[r2SCAN meta-GGA] A15 Ti3Sb, -2.4% biaxial strain in the (001) plane: volume = 17.1 Å³/atom; vs expt.: unstrained Ti3Sb (Pm-3n): volume 17.76 Å³/atom (diffraction)
[HSE06 hybrid DFT] B-Ta2O5 in C2/c, +1% biaxial strain in the (001) plane: volume = 12.2 Å³/atom; vs expt.: unstrained Ta2O5 (Pmmm): volume 12.73 Å³/atom (diffraction)
[DFT (PBEsol)] titanium oxide Ti6O in P-31c, +3.6% biaxial strain in the (10-10) plane: volume = 15.4 Å³/atom; vs expt.: unstrained Ti6O (P-31c): volume 15.49 Å³/atom (diffraction)
[HSE06 hybrid DFT] USSe in Pnma, +0.5% uniaxial strain along [100]: volume = 22.1 Å³/atom
[DFT (PBEsol)] ordered Sc0.25Ga0.5Al0.25N in I-4: volume = 11.8 Å³/atom
[SevenNet-l3i5 (machine-learned potential)] cubic spinel CdIn2O4: volume = 14.5 Å³/atom; vs expt.: volume 13.75 Å³/atom (diffraction)
[HSEsol] intermetallic Pt9AuSn2 in P4/mmm, +1% biaxial strain in the (001) plane: volume = 15.7 Å³/atom
[SevenNet-l3i5 (machine-learned potential)] mercury magnesium selenide Hg5Mg2Se7 in R-3m: volume = 23.6 Å³/atom
[DFT (PBEsol)] intermetallic Zr4CoRh5Sn4 in Pm: volume = 18.0 Å³/atom
[vdW-DF3-opt1] cobalt copper selenide Co4CuSe8 in F-43m: volume = 18.0 Å³/atom
[DFT-LDA] intermetallic Ta2VFe3 in R-3m (remark: doubtful): volume = 12.5 Å³/atom
[SevenNet-l3i5 (machine-learned potential)] yttrium iron oxide Y2FeO4 in I4/mmm: volume = 13.1 Å³/atom